Q: What does r2SCAN give for Si2 Th3 (No. 127) ((100) biaxial strain, ε = +2%)?
A: The density of states within about 0.2 eV of the Fermi energy is 0.841 states/eV per atom, the strain energy per atom is 11.16 meV atom⁻¹ and the average of the two in-plane principal stresses (tension taken as positive) is 3.306 GPa.

Task: estimate the PBE result for CrTaO4 (I41md) (spins ferromagnetic).
Answer: magnetic moment 0.50 μB per atom

As measured, In0.75Al0.25P (alloy, P63mc) has a band gap of 2.05 eV (nanostructure, 300 K, cathodoluminescence).
Task: estimate the PBE0@PBE result for ordered In<sub>0.75</sub>Al<sub>0.25</sub>P (No. 215) ((001) biaxial strain, ε = +2.4%).
Answer: calculated bandgap energy 2.24 eV

Task: estimate the PBE result for Al2 B6 Mn1 (No. 12).
Answer: density of states within about 0.2 eV of the Fermi energy 0.272 states/eV per atom, degree of spin polarisation around E<sub>F</sub> 10.99 % and maximum local spin moment 2.110 Bohr magnetons

In experiments on unstrained NiAs2 (β, rammelsbergite, marcasite type, Pnnm), the band gap is 0.05 eV (ceramic, thermal gap, approximate, from data at 400-500 K, resistivity vs temperature).
Q: What does r2SCANh give for nickel diarsenide (No. 15) ([001] axis strained by +3%, remaining dimensions unchanged) (remark: doubtful: the step to a band edge, which was taken from another method's bands, may not hold here)?
A: The calculated bandgap energy is 0.99 eV.

Task: estimate the MACE-MPA-0+D3(BJ) (machine-learned potential) result for Al1 Li1 Nb1 O6 Sc1 (No. 6).
Answer: G<sub>Hill</sub> 49.48 GPa, Young's modulus (Voigt–Reuss–Hill average) 127.4 GPa, VRH Poisson's ratio 0.288, aggregate compressional wave velocity V<sub>P</sub> 6.789 km/s, transverse acoustic velocity v<sub>T</sub> in polycrystalline form 3.706 km/s and elastic Debye temperature θ<sub>D</sub> 532.5 K

Measurements on Mn3WO6 (R3) find an ordered moment of 4.2 μB (Ni3TeO6-type, for Mn, 5 K, neutron powder diffraction).
Q: What does PBE give for Mn3WO6 (R3)?
A: The maximum local spin moment is 4.268 Bohr magnetons.

Task: estimate the rigid-ion Morse (force field) result for Mg1 O3 Zn2 (No. 156) ((0001) biaxial strain, ε = +2.25%).
Answer: V/N 11.8 Å³/atom

Task: estimate the LDA result for ordered Hf<sub>0.25</sub>Ti<sub>0.75</sub>N (No. 65) ([100]–[010] shear strain: +1.5%).
Answer: density of states within about 0.2 eV of the Fermi energy 0.389 states/eV per atom, strain energy per atom 1.107 meV atom⁻¹ and shear stress σ<sub>s</sub> 2.426 GPa

Task: estimate the GLLB-SC result for Ge1 Si11 (No. 8).
Answer: directional harmonic mean hole mass ⟨1/m<sub>h</sub>*⟩⁻¹ 0.269 m_e

Task: estimate the PBEsol result for Ni2InBi (P4mm) (at 4 GPa).
Answer: unit cell dimension a 3.547 angstrom, c-axis lattice parameter 5.317 angstrom, density 10.95 g cm⁻³, average nearest-neighbor distance 2.519 angstrom, smallest first-neighbour distance of bismuth 2.552 angstrom and longest Bi bond length in the first coordination shell 2.765 angstrom

Task: estimate the PBE result for BaSrZr2O6 (Cmmm).
Answer: ΔE relative to Amm2 -1.34 meV atom⁻¹

Task: estimate the PBEsol result for Al2 As7 Ga2 In3 (No. 160) ((0001) biaxial strain, ε = -0.5%).
Answer: strain energy per atom 0.563 meV atom⁻¹ and average of the two in-plane principal stresses (tension taken as positive) -0.678 GPa

Task: estimate the PBE result for Ca3 In2 (No. 127).
Answer: compression modulus 30 GPa

As measured, RbCl (NaCl structure, Fm-3m) at ambient pressure has a band gap of 8.5 eV.
Q: What does PBE0 give for rocksalt rubidium chloride (No. 225) (at 1 gigapascals)?
A: The calculated lowest direct bandgap is 7.175 eV.

Q: What does PBE+D3(BJ) give for ordered GaTe<sub>0.5</sub>Se<sub>0.5</sub> (No. 187)?
A: The G<sub>Hill</sub> is 19.16 GPa, the Young's modulus (Voigt–Reuss–Hill average) is 47.27 GPa, the c<sub>11</sub> is 80.81 GPa, the c<sub>12</sub> is 21.99 GPa, the c<sub>13</sub> is 11.98 GPa and the c<sub>33</sub> is 36.06 GPa.

As measured, CaSiO3 (P-1) has a volume of 13.26 Å³/atom (diffraction).
Q: What does MACE-MPA-0 (machine-learned potential) give for calcium metasilicate (No. 167)?
A: The V/N is 9.4 Å³/atom.

Q: What does LDA give for Se4 Sn1 Ti1 (No. 164) (constrained to the SnGeSe<sub>4</sub> lattice)?
A: The density of states within about 0.2 eV of the Fermi energy is 0.183 states/eV per atom.

Task: estimate the MACE-MPA-0 (machine-learned potential) result for beta-diniobium nitride (No. 162).
Answer: V/N 13.8 Å³/atom

Task: estimate the PBEsol result for ordered CuIn<sub>0.5</sub>Al<sub>0.5</sub>Se<sub>2</sub> (No. 82) (+1.5% axial strain in the [100] direction) (remark: doubtful: the gap is so narrow that the bands may be inverted).
Answer: effective mass of electrons 0.04 m_e

Task: estimate the PBE result for C5 Ta4 Zr1 (No. 12) ((001) biaxial strain, ε = +1.2%).
Answer: V/N 11.7 Å³/atom

Q: What does PBE+D3(BJ) give for 1T-hafnium diselenide ((0001) biaxial strain, ε<sub>∥</sub> = +1.5%, ε<sub>⊥</sub> = 0) (remark: without LO-TO splitting)?
A: The highest-frequency Γ mode without LO–TO splitting is 213 cm^-1.

Q: What does CHGNet 0.3.0 (machine-learned potential) give for copper magnesium tin sulfide (No. 164) (at 4 gigapascals)?
A: The V/N is 20.6 Å³/atom.

Task: estimate the revTPSS result for an ultrathin sheet of ordered TiS<sub>1.5</sub>Se<sub>0.5</sub>.
Answer: electron affinity χ 5.91 eV